DFT results

With HSE06, we obtain for Mg3Y3CuSi2 in No. 189 (remark: doubtful: it includes the strain energy of another functional's geometry) a heat of formation of -0.59 eV per atom.

Calculations on a (100) film of SrPtAuSn2 (about 9 Å thick (on the ordered crystal's own axes)) with HSE06 yield a computed band gap Eg of 0.00 eV.

Calculations on Sc6Sn2N in Fm-3m with WC yield a mean density of states in a window of roughly ±0.4 eV centred on EF of 1.086 states/eV per atom.

Calculations on the (001) surface of Hf2TiNi2 in Immm (4.2 Å film) with LDA yield a mean density of states in a window of roughly ±0.2 eV centred on EF of 1.484 states/eV per atom.

Calculations on the (010) surface plane of MnFeGe in No. 59 (t_film = 3.8 Å) with HSE12s (remark: doubtful) yield a mean density of states in a window of roughly ±0.2 eV centred on EF of 0.472 states/eV per atom and a spin polarisation of the electronic states near the Fermi level of -12.72 %.

With HSE06, we obtain for a (110) film of IrCoCuAl (about 8 Å thick) (remark: doubtful) a work function φ of 4.66 eV.

Calculations on an Au atom occupying an Al lattice site (Au_Al) in TiSi2-type RuAl2 (on 1 of 16 sublattice sites) with PBEsol yield a ΔE_sub of 1.98 eV.

With HSE06, we obtain for a neutral missing Te atom (v_Te) (7-fold site) in SrTe2 in No. 62 (periodic cell with 24 atoms) (remark: doubtful: the cells may differ in a second way, such as a distortion that only some of them made, so their differences needn't come from the stated change) a computed largest Eg near the Fermi energy of 1.265 eV and a computed HOMO-LUMO gap of 1.265 eV.

Calculations on the (100) surface of MgAuCu2 in I4/mmm (3.9 Å film) with r2SCAN yield a mean distance to the closest neighbouring atom of 2.552 Å, a slab thickness between the outermost nuclei of 2.447 Å and a minimum interatomic distance of 2.478 Å.

With PBEsol, we obtain for IrCoGe2 in P4/mmm (remark: without LO-TO splitting) a highest-frequency Γ mode without LO–TO splitting of 240 1/cm.

With DD-r2SCANH, we obtain for a Se atom occupying an I lattice site (Se_I) (site 4 of 5) in Cs2Hg3I8 in No. 1 (on 1 of 16 sublattice sites) (remark: doubtful) a computed largest Eg near the Fermi energy of 1.747 eV and a computed HOMO-LUMO gap of 1.747 eV.

Calculations on the (111) surface plane of Rb2PdF6 in No. 225 (t_film = 14.8 Å) with HSE06 yield a computed smallest direct gap of 4.768 eV.

With HISS, we obtain for the (100) surface plane of La2YNi2B2N3 in No. 139 (t_film = 3.6 Å) (remark: doubtful) a mean density of states in a window of roughly ±0.2 eV centred on EF of 0.359 states/eV per atom.

Calculations on Sn2Si5Ge7 in No. 119 with HSE06 yield a computed largest Eg near the Fermi energy of 0.664 eV and a computed HOMO-LUMO gap of 0.664 eV.

With PET-MAD-S 1.6 (machine-learned potential), we obtain for AgInSn in No. 216 a vL (polycrystal) of 3.136 km/s, a speed of sound (shear waves, polycrystal) of 1.208 km/s and an elastic-constant Debye temperature TD of 140.2 K.

With RPA@r2SCAN, we obtain for NbNi3 in No. 194 a heat of formation of -0.26 eV per atom. As measured, NbNi3 (Pmmn) has a formation enthalpy of -130 kJ/mol (give or take 0.049, by calorimetry).

With PBEsol, we obtain for the (101) surface of ScZr4Co5 in P4/mmm (9.2 Å film) a magnetization M of 0.19 μB per atom.

Calculations on Sr2Cu2OSeF2 in No. 99 with AM05 yield a CBM effective mass of 0.26 m0.

With AM05, we obtain for the (100) surface of BaAgF5 in P-1 (8.3 Å film) an ionization energy of 6.49 eV.

With PBEsol, we obtain for TaW2Mo in No. 71 an average volume per atom of 16.0 Å^3/atom.

With HSE06, we obtain for B1 zinc(II) oxide a computed largest Eg near the Fermi energy of 2.665 eV and a computed HOMO-LUMO gap of 2.665 eV. Experiment gives ZnO (P63mc) a band gap of 3.37 eV (300 K).

Calculations on a Co atom occupying a Ni lattice site (Co_Ni) (9-fold site) in Yb2Ni12As7 in No. 174 (with 8.33% cobalt) with PBEsol yield a mean density of states in a window of roughly ±0.4 eV centred on EF of 1.264 states/eV per atom.

Calculations on Nb substituting for Ta in Ta3Mn in Pm-3n (1 in 24) with r2SCAN yield a ΔE_sub of 0.04 eV.

Calculations on Co6Ni5 in No. 2 with HSE06 yield a magnetization M of 1.46 μB per atom.

With HISS, we obtain for a (001) film of Ba2CuP2O8 (about 13 Å thick, with S for the outermost O) a largest local magnetic moment (spin contribution) of 0.798 μB.

Calculations on Nb2CrRuN2 in P4mm with HSE06 yield a mean density of states in a window of roughly ±0.4 eV centred on EF of 0.332 states/eV per atom.

Calculations on a Hf atom occupying a Sr lattice site (Hf_Sr) (next to 4 P and 3 Pt) in Sr4Pt3P in No. 25 (on 1 of 16 sublattice sites) with GAM (remark: doubtful: it includes the strain energy of another functional's geometry) yield a ΔE_sub of 1.26 eV.

Calculations on Sb2Te5 in No. 12 with SevenNet-l3i5+D3(BJ) (machine-learned potential) yield an average volume per atom of 33.1 Å^3/atom.

With r2SCAN, we obtain for a neutral Al-on-In antisite in InAl3PAs3 in P3m1 (32-atom cell) an average outward movement of the atoms coordinating the defect site of -0.131 Å and a maximum host-atom displacement Δr_max of 0.149 Å.

Calculations on a sheet of 2H-WS2 in P63/mmc (4 layers) with r2SCAN+D3(BJ) yield a harmonic mean of the directional hole effective masses of 0.672 m0.

Calculations on a Ge atom occupying an As lattice site (Ge_As) in La5In2As in No. 140 (on 1 of 4 sublattice sites) with HSE06 yield a ΔE_sub of 0.96 eV.

With PET-OMAD-S (machine-learned potential), we obtain for Ni4Si in No. 87 an average volume per atom of 10.4 Å^3/atom.